Computed values

According to MACE-MPA-0 (machine-learned potential), LaTaO4 (P-4m2) has an average volume per atom of 12.6 Å³/atom. In experiments on LaTaO4 (Cmc21), the volume is 13.63 Å³/atom (diffraction). At the PBE+U level, triclinic CoBi$_2$O$_6$ (P1) shows a magnetic moment per atom of 0.18 μB per atom. At the PBEsol level, monoclinic CrFeCo$_2$N$_4$ (Cm) ((001)-plane biaxial strain: -1.5%) shows an electronic density of states near the Fermi level (within about 0.2 eV) of 0.709 states/eV per atom, a strain energy of 3.343 meV atom⁻¹ and an average in-plane stress (σ$_{xx}$ + σ$_{yy}$)/2 (tensile > 0) of -3.606 GPa. According to r²SCAN, hexagonal CdTe (P6$_2$22) has a bulk modulus K of 43 GPa. Experiment gives CdTe (phase not stated) a bulk modulus of 44.5 GPa (4 K, adiabatic). According to PET-OMat-S (machine-learned potential), tetragonal Fe$_2$Pt$_3$Pd$_3$ (P4mm) has an enthalpy of formation of -0.16 eV atom⁻¹. According to PBEsol, SiCO4 (C2221) (-3.6% uniaxial strain along [001], other dimensions held) has an effective mass of electrons of 0.57 m_e. According to HSE06@PBE, CdHg5Se6 (C2) has a calculated smallest direct gap of 1.432 eV. According to mBJ+SOC, monoclinic Mg$_4$SnSiO$_8$ (P2/m) has a calculated smallest direct gap of 5.133 eV. At the rev-vdW-DF2 level, tetragonal SnZnO$_2$ (P4/nmm) shows a density of 5.936 g cm⁻³, a mean distance to the closest neighbouring atom of 2.079 angstrom, a lattice constant a of 3.887 angstrom, a lattice parameter c of 8.004 angstrom and a ⟨d⟩ from the Zn site to its 4 NNs of 2.020 angstrom. According to PBE+rVV10L, rhombohedral Cd$_2$SiGeO$_6$ (R$\bar{3}$) has an effective mass of electrons of 0.23 m_e. At the mBJ level, monoclinic ZrO$_2$ (C2/m) shows a calculated smallest direct gap of 5.495 eV. Experimentally, ZrO2 (monoclinic, P21/c) has a smallest direct gap of 5.3 eV (electron energy loss spectroscopy). According to PBE, trigonal MgZn$_5$S$_6$ (P3m1) (remark: doubtful: it includes the strain energy of another functional's geometry) has an enthalpy of formation of -0.92 eV atom⁻¹. At the PBEsol level, rhombohedral YMo$_6$S$_8$ (R$\bar{3}$) (remark: doubtful) shows an electronic density of states near the Fermi level (within about 0.4 eV) of 0.275 states/eV per atom. According to PBEsol+D3(BJ), MgS (P3m1) (+2% biaxial strain in the (0001) plane, other dimensions held) has a strain energy of 7.463 meV atom⁻¹ and an average in-plane stress (σ$_{xx}$ + σ$_{yy}$)/2 (tensile > 0) of 2.539 GPa. According to PBEsol, a free-standing 2D crystal of TaS$_2$ has a lattice constant a of 3.328 angstrom, a mean distance to the closest neighbouring atom of 2.459 angstrom and a thickness d from the bottommost to the topmost atom of 3.068 angstrom. According to PBE+rVV10L, tetragonal Li$_3$SbO$_4$ (I4/mmm) (remark: doubtful: it includes the strain energy of another functional's geometry) has an enthalpy of formation of -1.87 eV atom⁻¹.